| crystal | symmetry | case | expt. | theory | remark | result |
|---|---|---|---|---|---|---|
| sphalerite SeZn | - | at 2 GPa | SeZn (zinc blende, F-43m) at ambient pressure: highest zone-centre phonon = 205 cm⁻¹ (powder, 300 K, Raman scattering) | optB88-vdW | without LO-TO splitting | highest-frequency Γ mode without LO–TO splitting 206 cm^-1 |
| CHf₂N₄ | P3̄m1 | - | - | GLLB-SC | - | calculated direct band gap 4.403 eV |
| Cs₂H₄Mg | I4/mmm | - | - | SCAN0 | - | calculated direct band gap 5.221 eV |
| ordered Hf₀.₅Zr₀.₅Ge | R3̄m | with the lattice vectors of HfTiGe₂ | - | GGA-PBEsol | - | bulk resistivity at room temperature 29.4 μΩ·cm |
| Ba₂MoNZn | P4/mmm | - | - | GGA-PBEsol | - | heat of formation -0.07 eV atom⁻¹ |
| MgNTi₃ | Pm3̄m | - | - | vdW-DF | - | average volume per atom 15.2 Å³ per atom |
| La2Ni2ON3 | Fmmm | - | - | GGA-PBEsol | doubtful: the cell and its end members may not have kept one structure | ΔH_mix relative to LaNiO₂ (P4/mmm) and LaNiN₂ (P4/mmm) -29.55 meV per atom |
| hcp Ag | P63/mmc | +1% biaxial strain in the (11-20) plane | - | TPSS | - | mean density of states in a window of roughly ±0.2 eV centred on EF 0.281 states/eV per atom; ⟨vF⟩ 13.59 10⁵ m/s |
| Al₃Fe₂ | P3̄m1 | - | - | OFR2 | - | average volume per atom 14.2 Å³ per atom |
| Al₃GeRu₄ | Im3̄m | - | - | GGA-PBEsol | - | mean density of states in a window of roughly ±0.4 eV centred on EF 0.625 states/eV per atom; GH 117.8 GPa; VRH Young's modulus 302.0 GPa; maximum zone-centre vibrational frequency of the computational cell 359.3 cm^-1; ΔH_mix relative to RuAl (Pm3̄m) and RuGe (Pm3̄m) -38.41 meV per atom; Poisson's ratio (Hill) 0.282 |
| half-Heusler LiPZn | - | at 9 GPa | LiPZn (F-43m) at ambient pressure: volume = 16.08 Å³/atom (diffraction) | PET-MAD-S 1.6 (machine-learned potential) | - | average volume per atom 13.9 Å³ per atom |
| HfInRu₂ | Fm3̄m | - | - | r²SCAN | - | average volume per atom 16.6 Å³ per atom |
| La₃STe₂ | P3̄m1 | at 4 GPa | - | HISS | - | average volume per atom 29.2 Å³ per atom |
| AlCuTe₂ | Pm | at 1 GPa | AlCuTe2 (I-42d) at ambient pressure: band gap = 2.06 eV (approximate) | rVV10 | - | calculated direct band gap 0.710 eV |
| S₂Se₂TeZn₅ | R3m | under biaxial strain of +3% in the (101̄0) plane | - | Stillinger-Weber (force field) | without LO-TO splitting | highest-frequency Γ mode without LO–TO splitting 418 cm^-1 |
| In5P2Sb3 | R3m | - | - | r²SCAN+rVV10 | - | heat of formation -0.20 eV atom⁻¹ |